Simulation summary

β-NaFeO2-type magnesium silicon nitride, pressurized to 6 GPa; MN15; calculated E_g^dir 8.041 eV; median optical transition energy E_med 12.88 eV [experiment: MgSiN2 (Pna21): smallest direct gap 6.35 eV (film, optical transmittance)]
Ag2Cr in Cmcm, in the unit cell of CrPt2; SOGGA; calculated energy band gap 0.00 eV
SnAl3Fe2 in Fd-3m; HISS; V/N 14.2 Å^3/atom
La2Mn2CGa2 in C2/m; PET-OMat-S (machine-learned potential); V/N 19.3 Å^3/atom
SnSi3O8 in C2; r²SCAN; electron effective mass 0.76 m0
Cr2MoC in Cmcm, uniaxial strain ε = -0.75% along [100]; r²SCAN; longest center-to-vertex distance in the Mo coordination polyhedron 2.908 Å; mean lateral strain ε_lat 0.258 %
Mn7Co in Fm-3m; r²SCAN (remark: not the ground state; doubtful); near-Fermi-level density of states (DOS, window half-width ≈ 0.2 eV) 1.313 states/eV per atom; G_H 143.1 GPa; E_VRH 371.8 GPa; C11 415.1 GPa; C12 255.5 GPa; C44 211.4 GPa
BiPd2Te in P-6m2, uniaxial strain ε = -1.2% along [1-100]; HISS; V/N 21.7 Å^3/atom
CoMo5Ti2 in Pmmm, uniaxial strain ε = +3% along [100]; HSE; near-Fermi-level density of states (DOS, window half-width ≈ 0.2 eV) 0.557 states/eV per atom; spin polarization near the Fermi level 19.87 %; largest local spin magnetic moment μ_spin 1.817 μ_B
Nb2GaC MAX phase in P63/mmc, -1% uniaxial strain along [0001]; r²SCAN; near-Fermi-level density of states (DOS, window half-width ≈ 0.2 eV) 0.425 states/eV per atom; energy relative to the unstrained structure 0.899 meV atom⁻¹; longitudinal stress in uniaxial tension (+) or compression (−) -1.961 GPa
V3TaTi2C4 in P-3m1, pressurized to 8 GPa; r2SCAN+rVV10; near-Fermi-level density of states (DOS, window half-width ≈ 0.2 eV) 0.433 states/eV per atom; spin polarization near the Fermi level 15.12 %; largest local spin magnetic moment μ_spin 0.768 μ_B
Au3Mg in I4/mmm; BEEF-vdW; V/N 18.4 Å^3/atom [experiment: Au3Mg (Cmcm): volume 16.92 Å³/atom (diffraction)]
AgZrMg in P4/nmm; PET-OMat-S (machine-learned potential); min. optical phonon freq. at Γ (imag. as negative) 71.89 cm^-1
PtCo3 in Pm-3m, on the lattice of PtCu3; r²SCAN; min. optical phonon freq. at Γ (imag. as negative) 128.6 cm^-1
Fe2YO6 in P-31m; SCAN+rVV10; formation energy from the elements -2.20 eV atom⁻¹
AlRuMnTi in F-43m, tetrahedral spin order; GGA-PBEsol; cell length a 5.969 Å; density ρ 7.211 g/cm^3; mean nearest-neighbour distance 2.585 Å